{"compound": "LaNbO4", "space_group": "P-4m2, No. 115", "method": "SCAN", "remark": "doubtful: it includes the strain energy of another functional's geometry", "formation energy [eV atom⁻¹]": -3.08}
{"compound": "InAl5As6", "space_group": "P3m1, No. 156", "method": "PBEsol", "formation energy [eV atom⁻¹]": -0.38}
{"compound": "VOF", "space_group": "R-3, No. 148", "method": "PBEsol", "remark": "doubtful: it includes the strain energy of another functional's geometry", "formation energy [eV atom⁻¹]": -2.38}
{"compound": "Y2Sc5InN8", "space_group": "Cmmm, No. 65", "system": "+0.75% shear deformation between [010] and [001]", "method": "r2SCAN", "E_strain [meV/atom]": 0.320, "shear stress σs [GPa]": 1.099}
{"compound": "orthorhombic KCNS", "method": "PET-OMAD-S (machine-learned potential)", "atomic volume [Å³ per atom]": 20.5, "expt.": "volume = 20.93 Å³/atom (diffraction)"}
{"compound": "Cr2AlC MAX phase", "space_group": "P63/mmc", "system": "at 3 GPa", "method": "PBE", "atomic volume [Å³ per atom]": 10.9}
{"compound": "VSnS4", "space_group": "P2/m, No. 10", "system": "[001] axis strained uniaxially by -1.6%", "method": "PBE+D3(BJ)", "atomic volume [Å³ per atom]": 19.4}
{"compound": "GeSiN2O", "space_group": "P21", "system": "+1.5% biaxial strain in the (100) plane", "method": "revPBE+D3(BJ)-ATM", "atomic volume [Å³ per atom]": 13.0}
{"compound": "Ru3NiPt2Al6", "space_group": "Cmmm", "method": "PET-OMat-S (machine-learned potential)", "atomic volume [Å³ per atom]": 13.7}
{"compound": "HfZrO4", "space_group": "I41/a, No. 88", "system": "[001] axis strained uniaxially by +0.5%", "method": "SevenNet-l3i5 (machine-learned potential)", "E_strain [meV/atom]": 0.210, "uniaxial stress (tension positive) [GPa]": 1.153}
{"compound": "Ga2AlN3", "space_group": "P3m1, No. 156", "system": "(0001) biaxial strain, ε = -1%", "method": "PBEsol", "lattice parameter along the a axis [Å]": 3.127, "c-axis length [Å]": 15.44, "density ρ [g cm⁻³]": 5.294, "mean distance to the closest neighbouring atom [Å]": 1.911, "shortest bond length from Al to its first coordination sphere [Å]": 1.894, "longest center-to-vertex distance in the Al coordination polyhedron [Å]": 1.902}
{"compound": "MoNbSe4", "space_group": "P-6m2, No. 187", "system": "(0001) biaxial strain, ε = +0.8%", "method": "GFN1-xTB (tight binding)", "atomic volume [Å³ per atom]": 19.0}